Calculated properties

Formula; Symmetry; Theory; Remark; Result; experimental value
zinc blende gallium(III) arsenide; -; r2SCAN; -; volume 22.8 Å³ per atom; volume 22.59 Å³/atom (diffraction)
GaAl3AsSb3; P3m1, no. 156; PBEsol+D3(BJ); -; lowest optical phonon at the zone centre (negative if imaginary) 36.85 cm⁻¹; -
TaSi; P-6m2; MACE-MPA-0 (machine-learned potential); doubtful: it relaxed to a cell whose proportions differ from the given one's by over 8%; volume 16.0 Å³ per atom; -
VCoGe; F-43m, no. 216; PBEsol; -; "Poisson's ratio (Hill average) 0.291; longitudinal speed of sound in a polycrystal 6.561 km/s; transverse speed of sound in a polycrystal 3.564 km/s; elastic Debye temperature 497.6 K"; -